DFT results

According to r2SCAN, intermetallic Ag₂CuSn (#10) (same cell size and shape as Ag₂CuAl) has a density of states within about 0.2 eV of the Fermi level of 0.269 states/eV per atom, a mean Fermi velocity of 10.61 10⁵ m/s, a Drude plasma energy (mean over directions) of 8.158 eV and a resistivity times mean free path, ρλ (mean over directions) of 9.172 10⁻¹⁶ Ω m².
According to DSH, the rubidium gold hydride RbAuH₂ (#166) has a calculated smallest direct gap of 5.965 eV.
At the vdW-DF2 level, LiLaYC3O9F (P3m1) (remark: doubtful) shows a hole mass (harmonic mean over directions) of 1.944 m_e.
Measurements on Cu2S4SnZn (I-4) find a volume of 20.02 Å³/atom (293 K, diffraction). According to HSE06, PMCA Cu₂S₄SnZn has a volume of 20.2 Å³ per atom.
At the optB88-vdW level, Be₂P₃SbSn₂ (#5) (remark: doubtful: it includes the strain energy of another functional's geometry) shows a formation energy of -0.18 eV per atom.
According to evGW0@PBEsol, the cesium zinc bismuth fluoride CsZnBiF₆ (#149) has a calculated band gap of 7.76 eV.
At the HSE06 level, the zirconium niobium carbide Zr₂NbC₂ (#15) shows a calculated band gap of 0.00 eV.
According to r2SCAN, As₂Ba₂Ca₂O (#139) has a formation energy of -1.97 eV per atom.
According to TM, intermetallic BaInGa₃ (#119) has a volume of 23.3 Å³ per atom.
At the r2SCAN level, Hf3NbSn2 (Amm2) shows a mean distance from Hf to its 14 nearest neighbours of 3.223 Å.
According to r2SCAN, intermetallic MgTaCo₂ (#123) has a formation energy of -0.09 eV per atom.
According to r2SCAN+SOC, intermetallic BaY (#194) has a volume of 42.8 Å³ per atom.
At the HSE06 level, the strontium arsenide Sr₃As₂ (#164) (remark: doubtful: it relaxed to a cell whose proportions differ from the given one's by over 8%) shows a volume of 33.8 Å³ per atom.
According to r2SCAN, Al₄AsGa₂P₅ (#156) has a lattice constant a of 3.892 Å, a lattice constant c of 19.06 Å, a density of 3.168 g/cm³ and a mean distance to the nearest neighbour of 2.375 Å.
According to PET-OMAD-S (machine-learned potential), the yttrium scandium telluride YScTe (#129) has a volume of 24.2 Å³ per atom.
According to PBEsol, InGa2Al2N5 (I-4m2) has a formation energy of -0.77 eV per atom.
At the MS2 level, intermetallic Sc₃Rh₂In₃ (#189) shows a formation energy of -0.69 eV per atom.
At the PBEsol level, Cu₂MgSiTe₄ (#121) (remark: without LO-TO splitting) shows a highest zone-center phonon frequency of 353 cm⁻¹.
According to r2SCAN+D3(BJ), Y2H2SeS3 (Pm) (+1.5% uniaxial strain along [010], other dimensions held) has a mean distance to the nearest neighbour of 2.051 Å, a shortest distance from Se to its first shell of neighbours of 2.755 Å and a longest distance from Se to its first shell of neighbours of 2.896 Å.
According to r2SCAN, the strontium scandium tantalum oxide Sr₂ScTaO₆ (#148) has a volume of 13.1 Å³ per atom.
As measured, TiNi3 (P63/mmc) has a volume of 11.67 Å³/atom (diffraction). At the GAM level, L12 TiNi3 (Pm-3m) shows a volume of 11.8 Å³ per atom.
At the PBEsol level, the silver copper indium sulfide AgCuIn₂S₄ (#121) shows a shear modulus (Hill average) of 21.17 GPa, a Young's modulus (Hill average) of 57.71 GPa, an elastic constant C11 of 87.57 GPa, an elastic constant C12 of 64.34 GPa, an elastic constant C13 of 60.89 GPa and an elastic constant C33 of 84.55 GPa.
According to r2SCAN+D4, the strontium zinc oxide SrZnO₂ (#62) has a mean electronic relative permittivity of 3.879 and a long-wavelength refractive index (mean over directions) of 1.970.
According to DD-r2SCANH+SOC, SrLaAuS3 (Cmcm) has a calculated smallest direct gap of 2.840 eV.